{"compound": "Cu1 Fe2 Zr3", "space_group": "Cmmm, orthorhombic", "system": "(001) plane strained biaxially by +2%, remaining dimensions unchanged", "method": "AM05", "density of states N(E) averaged over approximately EF ± 0.2 eV [states/eV per atom]": 0.721}
{"compound": "Ga1 In1 S3", "space_group": "P61, hexagonal", "system": "+1% isotropic strain within the (0001) plane", "method": "HSE06", "lattice parameter a [Å]": 6.859, "lattice constant c [Å]": 18.03, "mass per unit volume [g/cm^3]": 3.808, "mean distance to the closest neighbouring atom [Å]": 2.317, "min. In–1NN distance [Å]": 2.502, "maximum distance from In to its first-shell neighbors [Å]": 2.681, "experiment": "unstrained Ga1 In1 S3 (hexagonal, P65): a = 6.6, c = 17.9 Å (single crystal, 100 K, single-crystal X-ray diffraction)"}
{"compound": "Cd1 Fe2 Si1", "space_group": "P4/mmm, tetragonal", "method": "MACE-MPA-0 (machine-learned potential)", "lowest optical-branch frequency at the BZ center (negative for an imaginary mode) [cm-1]": 98.23}
{"compound": "InAl7As7P", "space_group": "Cm", "system": "at 8 GPa", "method": "PET-MAD-S 1.6 (machine-learned potential)", "atomic volume [Å^3/atom]": 21}
{"compound": "TaNbMo12", "space_group": "R-3", "system": "+0.75% biaxial strain in the (0001) plane", "method": "PBEsol", "atomic volume [Å^3/atom]": 16}
{"compound": "Cd2 Cu1 In1 S4", "space_group": "Cm, monoclinic", "method": "SCAN", "atomic volume [Å^3/atom]": 23}
{"compound": "Hf1 O6 Sr1 Ti2", "space_group": "P4/mmm, tetragonal", "system": "P = 2 GPa", "method": "r2SCAN+rVV10", "calculated energy band gap [eV]": 0.0}
{"compound": "lithium tantalate", "space_group": "Fd-3m, cubic", "method": "HSE06@PBE", "calculated energy band gap [eV]": 4.3, "experiment": "LiTaO3 (R3c): band gap 4.8 eV (powder, UV-vis diffuse reflectance)"}
{"compound": "Mo1 Pd1", "space_group": "Pmma, orthorhombic", "method": "EAM (force field)", "atomic volume [Å^3/atom]": 16}
{"compound": "LiLaAu2Zn2", "space_group": "C2/m", "method": "PBEsol", "remark": "doubtful: it relaxed to a cell whose proportions differ from the given one's by over 8%; without LO-TO splitting", "highest-frequency Γ mode without LO–TO splitting [cm-1]": 307}
{"compound": "FeCo2Ni2Pt", "space_group": "Amm2", "system": "Amm2 order with 50% unlike pairs", "method": "r2SCAN", "formation energy from the elements [eV per atom]": -0.1}
{"compound": "Hf1 O8 Sb2 Sr1", "space_group": "P-3m1, trigonal", "method": "HSE06", "calculated Eg (direct) [eV]": 4.094, "median energy of optical transitions [eV]": 9.646}
{"compound": "Co1 Ir1 Mo2", "space_group": "P4/mmm, tetragonal", "method": "vdW-DF-cx", "formation energy from the elements [eV per atom]": -0.2}
{"compound": "O12 Pt1 Ru1 Sr8", "space_group": "R-3, rhombohedral", "method": "MS0", "net magnetic moment μ [μB/atom]": 0.1}
{"compound": "CuInO2", "space_group": "C2", "method": "PBEsol", "mass per unit volume [g/cm^3]": 6.682, "mean distance to the closest neighbouring atom [Å]": 2.008, "lattice parameter a [Å]": 6.557, "b lattice parameter [Å]": 10.09, "lattice constant c [Å]": 3.855, "lattice parameter β (conventional cell) [°]": 124.9}
{"compound": "UPO", "space_group": "P4/nmm", "method": "r2SCAN", "formation energy from the elements [eV per atom]": -2.1}
{"compound": "Ag1 C1 N1 S1", "space_group": "C2/c, monoclinic", "system": "-1.5% isotropic strain within the (100) plane", "method": "r2SCAN", "lattice parameter a [Å]": 8.887, "b lattice parameter [Å]": 7.972, "lattice constant c [Å]": 8.020, "mass per unit volume [g/cm^3]": 3.891, "mean distance to the closest neighbouring atom [Å]": 1.527, "min. Ag–1NN distance [Å]": 2.128, "experiment": "Ag1 C1 N1 S1 (C2/c): a = 8.792, b = 7.998, c = 8.207 Å (293 K, X-ray diffraction, on the paper's own axes); unstrained Ag1 C1 N1 S1 (C2/c): density 4 g/cm³"}
{"compound": "Mo3 Sb2 V3", "space_group": "R32, rhombohedral", "method": "PBEsol", "formation energy from the elements [eV per atom]": -0.2}
{"compound": "Li2 N2 Ti1", "space_group": "P-3m1, trigonal", "method": "HSE06", "calculated energy band gap [eV]": 1.9}
{"compound": "Ba2In6Cd", "space_group": "P-3m1", "method": "HSE06", "calculated energy band gap [eV]": 0.0}
{"compound": "CrNi3", "space_group": "P63/mmc", "method": "PBEsol", "remark": "not the ground state", "atomic volume [Å^3/atom]": 11}
{"compound": "ordered GeS0.5Te0.5", "space_group": "Pmc21, orthorhombic", "method": "PBEsol", "formation energy from the elements [eV per atom]": -0.1}
{"compound": "Ca1 K2 Se4 Ti1", "space_group": "P1, triclinic", "method": "PBEsol", "harmonic mean of the directional hole effective masses [m₀]": 0.609, "E − E(P2/m ordering) [meV per atom]": -17.32}
{"compound": "Nb3 S6 Se2 V1", "space_group": "P3m1, trigonal", "method": "rVV10", "remark": "doubtful: a missing or small moment may come from starting with too little spin, or none", "net magnetic moment μ [μB/atom]": 0.1}